| Compound | Symmetry | Case | Functional | Remark | Result | measured |
|---|---|---|---|---|---|---|
| Bi2NbO6 | Pbca | under 20 GPa | DFT (r2SCAN) | - | near-Fermi-level density of states (DOS, window half-width ≈ 0.4 eV) 0.332 states/eV per atom | - |
| δ′-Ti2N | - | (001) biaxial strain, ε = +1.5% | DFT (PBEsol) | - | lattice strain Δd/d_0 of the (001) planes -0.911 % | - |
| InMg5 | P-62m | - | DFT (PBEsol) | doubtful | near-Fermi-level density of states (DOS, window half-width ≈ 0.2 eV) 0.448 states/eV per atom | - |
| WK2Cl6 | Fm-3m | (001) biaxial strain, ε = +0.5% | SevenNet-0 (machine-learned potential) | - | volume per atom 28.4 Å³/atom | - |
| Hf4Se3S5 | P3m1 | - | r²SCAN+rVV10+SOC | doubtful: it includes the strain energy of another functional's geometry | heat of formation -1.75 eV/atom | - |
| Mo2Nb2S5Se3 | P3m1 | (0001) biaxial strain, ε = +1.6% | r²SCAN+D3(BJ) | - | lattice parameter a 3.344 angstrom; unit-cell edge length c 24.88 angstrom; mass density 5.340 g/cm³; average distance from each atom to its closest neighbor 2.491 angstrom; shortest S nearest-neighbour distance 2.445 angstrom; distance from S to its farthest first-shell neighbor 2.455 angstrom | - |
| M'-TaYO4 | P2/c | (001) biaxial strain, ε = -0.75% | DFT (PBE) | - | calculated E_g 3.95 eV | TaYO4 (P2/c): optical gap 5.1 eV (at an unstated temperature, from absorption and luminescence, on a powder) |
| ZrHfO4 | P-4m2 | - | DFT-LDA | - | calculated E_g 4.10 eV | - |
| HfSeTe | - | sheet | DFT (PBE) | doubtful: the gap is so narrow that the bands may be inverted | electron band mass 0.37 m0 | - |
| B2 CoZr | - | - | DFT-LDA | - | near-Fermi-level density of states (DOS, window half-width ≈ 0.2 eV) 1.161 states/eV per atom; mean Fermi speed 3.951 10⁵ m/s; DOS spin polarization near E_F -6.47 %; largest local spin magnetic moment μ_spin 0.199 μB | - |
| wurtzite ZnO | - | - | rev-vdW-DF2 | - | mass density 5.567 g/cm³; average distance from each atom to its closest neighbor 1.989 angstrom; lattice parameter a 3.261 angstrom; unit-cell edge length c 5.273 angstrom; minimum nearest-neighbour distance for Zn 1.989 angstrom | density 5.61 g/cm³ (zincite), a = 3.249, c = 5.207 Å (wurtzite, 300 K) |
| Al6ZnPd | Pmmm | - | DFT (PBE) | without LO-TO splitting | highest Γ-point phonon frequency 324 cm⁻¹ | - |
| Cr2VAs2I2 | C2/m | +2.4% uniaxial strain along [001], other dimensions held | DFT (PBEsol) | - | average distance from each atom to its closest neighbor 2.553 angstrom; shortest As nearest-neighbour distance 2.447 angstrom; distance from As to its farthest first-shell neighbor 2.505 angstrom | - |
| AgBiSe2 | P3m1 | - | DFT (r2SCAN) | doubtful: it includes the strain energy of another functional's geometry | heat of formation -0.17 eV/atom | AgBiSe2 (P-3m1): formation enthalpy -94.1 kJ/mol (298 K, EMF) |
| Pt2InP | Pmn21 | +2% uniaxial strain along [001] | DFT-LDA | - | calculated E_g 0.00 eV | - |
| GeSiO4 | I-4 | +2% uniaxial strain parallel to [001] | TPSS | - | calculated E_g 5.09 eV | - |
| MoS2 | - | two-dimensional structure, lattice parameters set to MoSe2 values | DFT (PBEsol) | - | calculated lowest direct band-gap energy E_dir 1.381 eV | - |
| MgCsI3 | P63/mmc | lattice parameters set to CsMnI3 values | r²SCAN+rVV10 | - | orientationally averaged effective hole mass (harmonic average) 0.955 m0 | - |
| ZrHfGe2O8 | I-4 | (100) biaxial strain, ε = +2.25% | DFT (r2SCAN) | - | calculated E_g 4.46 eV | - |
| BiAuCl4 | C2/m | - | DFT (PBEsol) | - | calculated E_g 1.00 eV | - |
| Cd5S4Se | R3m | - | DFT (PBE) | - | heat of formation -0.63 eV/atom | - |
| WZr2SiO8 | R3m | +1.5% uniaxial strain parallel to [0001] | DFT (r2SCAN) | - | volume per atom 26.0 Å³/atom | - |
| AgPt3 | Cmmm | -1.5% uniaxial strain parallel to [001] | DFT (PBE) | - | calculated E_g 0.00 eV | - |
| CdZnSSe | P3m1 | +2.4% biaxial strain in the (0001) plane | DFT (PBE) | - | lattice strain Δd/d_0 of the (0001) planes -1.651 % | - |